Simulation summary

With HSE06, we obtain for VTiO₄ [I4̄m2, tetragonal] (initial structure: I4̄m2) a largest local magnetic moment (spin contribution) of 0.893 Bohr magnetons.
With PBEsol, we obtain for Mg2ZnO3 [Immm] (-2.4% biaxial strain in the (010) plane) a first-shell Zn bond distance (max.) of 2.158 Å and an ε_⊥ (normal to the (010) plane) of 2.061 %.
When MnPS3 (C2/m) is measured, a = 6.077, b = 10.55, c = 6.805 Å (monoclinic layered, powder XRD, on the paper's own axes). Calculations on manganese phosphorus trisulfide [C2/m, monoclinic] with rev-vdW-DF2 yield a lattice constant a of 5.994 Å, a b lattice parameter of 10.40 Å, a lattice parameter c of 6.695 Å, a density of 3.034 g/cc, an average nearest-neighbor distance ⟨d_NN⟩ of 2.149 Å and a conventional unit cell angle β of 107.2 degrees.
Calculations on Pb₆SSe₃Te₂ [P3m1, trigonal] with PBEsol yield a mean atomic volume of 29.5 Å3/atom.
Calculations on CuGaSiO4 [Cc] with r²SCAN+D4 yield an average electron effective mass of 1.05 mₑ.
With mBJ, we obtain for CuNaH₂S₂ [Pccm, orthorhombic] (-1% biaxial strain parallel to (010)) a calculated minimum vertical band gap of 2.712 eV.
With PBEsol, we obtain for ordered Mg₀.₅Zn₀.₅Se [R3m, rhombohedral] (+1.5% uniaxial deformation along [112̄0]) a lattice constant a of 4.077 Å, a lattice parameter c of 20.07 Å, a density of 4.226 g/cc, an average nearest-neighbor distance ⟨d_NN⟩ of 2.472 Å, a shortest center-to-vertex distance in the Se coordination polyhedron of 2.439 Å and a first-shell Se bond distance (max.) of 2.579 Å.
When unstrained BaTiO3 (Pm-3m) is measured, the volume is 12.86 Å³/atom (diffraction). Calculations on cubic barium titanate [Pm3̄m, cubic] (-1.2% biaxial strain parallel to (001)) with rigid-ion Morse (force field) yield a mean atomic volume of 12.7 Å3/atom.
When Ag (Fm-3m) at ambient pressure is measured, the volume is 17.06 Å³/atom (diffraction). Calculations on silver [Fm3̄m, cubic] (3 GPa) with LAK yield a mean atomic volume of 18.7 Å3/atom.
With PBEsol, we obtain for Ga₂AgLiO₄ [P3m1, trigonal] (-2.4% uniaxial deformation along [0001]) a calculated bandgap energy of 0.00 eV.
Calculations on ordered Nb₀.₇₅Ta₀.₂₅O₂ [C222, orthorhombic] (-2% biaxial strain parallel to (100)) with r2SCAN yield a strain energy per atom of 8.144 meV atom⁻¹ and an avg. in-plane stress (+ = tension) of -5.303 GPa.
In experiments on GaSb (F-43m), the Knoop hardness is 4.41 GPa, the longitudinal speed of sound is 4.26 km/s (298 K), the transverse speed of sound is 2.52 km/s and the Debye temperature is 266 K (zincblende, 300 K). With PBEsol, we obtain for gallium antimonide-I a hardness (Vickers, empirical estimate) of 4.658 GPa, a longitudinal wave speed c_L in a polycrystal of 4.049 km/s, an isotropic aggregate V_S of 2.351 km/s and a Debye temperature from elastic constants of 254.3 K.
Calculations on NiMnRbF₆ [Imma, orthorhombic] with PBE+U yield a mean atomic volume of 15.7 Å3/atom.
In experiments on NaBr (Fm-3m), the density is 3.2 g/cm³ (cubic, 298 K) and a = 5.97 Å (298 K). Calculations on B1 sodium bromide with r2SCAN yield a density of 3.274 g/cc, an average nearest-neighbor distance ⟨d_NN⟩ of 2.966 Å, a lattice constant a of 5.932 Å and a ⟨d⟩ from the Br site to its 6 NNs of 2.966 Å.
Calculations on Al₂GaCaAs [P3m1, trigonal] (-1% uniaxial deformation along [0001]) with PW91 yield a DOS within ~0.2 eV of E_F of 0.211 states/eV per atom, a strain energy per atom of 0.586 meV atom⁻¹ and a stress along the uniaxial loading direction (positive for tension) of -0.745 GPa.
With HSEsol, we obtain for InBi₂CuSe₅ [P3m1, trigonal] (remark: doubtful: the step to a band edge, which was taken from another method's bands, may not hold here) a calculated bandgap energy of 0.36 eV.
With HSEsol, we obtain for Ca₃Zn₆As₃BiP₂ [P31m, trigonal] (+1.6% uniaxial deformation along [112̄0]) a calculated minimum vertical band gap of 0.907 eV.
Calculations on Bi₂MnCr [P3̄m1, trigonal] (at the lattice parameters of CrMnSb₂) with r²SCAN+rVV10 yield a net magnetic moment μ of 1.71 μ_B/atom.
With GW (G0W0 from PBEsol), we obtain for MgAgAs-type PtTiGe (+1.6% biaxial strain parallel to (001)) a calculated minimum vertical band gap of 2.001 eV.
Calculations on CuMnO2 [P-1] (at 10 GPa) with HSE06 yield a calculated bandgap energy of 2.10 eV.
With PET-OMat-S (machine-learned potential), we obtain for Ti₅Ta₃Si₈ [Pmm2, orthorhombic] a K_0 of 133 GPa.
With PBEsol, we obtain for FeNi3B4 [Cm] a shortest center-to-vertex distance in the Fe coordination polyhedron of 2.048 Å and a first-shell Fe bond distance (max.) of 2.146 Å.
Calculations on MgKSb [P4/nmm, tetragonal] (-1.5% biaxial strain parallel to (001)) with rSCAN yield an average electron effective mass of 0.29 mₑ.
With HSE06, we obtain for an isolated sheet of hafnium diselenide a calculated minimum vertical band gap of 2.241 eV.
Calculations on TiBi₂ZnO₆ [R3, rhombohedral] with r2SCAN (remark: doubtful) yield a hole effective mass m_h* harmonically averaged over directions of 1.484 mₑ.
Calculations on LaMg₄Ba [F4̄3m, cubic] with PBEsol yield a DOS within ~0.2 eV of E_F of 0.918 states/eV per atom.
Calculations on an isolated sheet of BiGe₂SbS₅ (+0.75% in-plane biaxial strain) with HSEsol yield a calculated minimum vertical band gap of 1.097 eV.
Calculations on ditantalum nitride [I4₁/amd, tetragonal] with PET-OMAD-S (machine-learned potential) yield a mean atomic volume of 13.1 Å3/atom.
With rev-vdW-DF2, we obtain for SnCdS₂ [R3m, rhombohedral] a mean atomic volume of 27.8 Å3/atom.
With PBE+D3(BJ), we obtain for LaOBiSe2 [P4/nmm] a mean atomic volume of 24.7 Å3/atom.
Calculations on ordered Cd₀.₅Zn₀.₅S₀.₇₅Te₀.₂₅ [P3m1, trigonal] with PBE yield an enthalpy of formation of -0.56 eV atom⁻¹.
With HSE06, we obtain for an isolated sheet of ordered W₀.₅Mo₀.₅Te₂ a calculated minimum vertical band gap of 1.631 eV.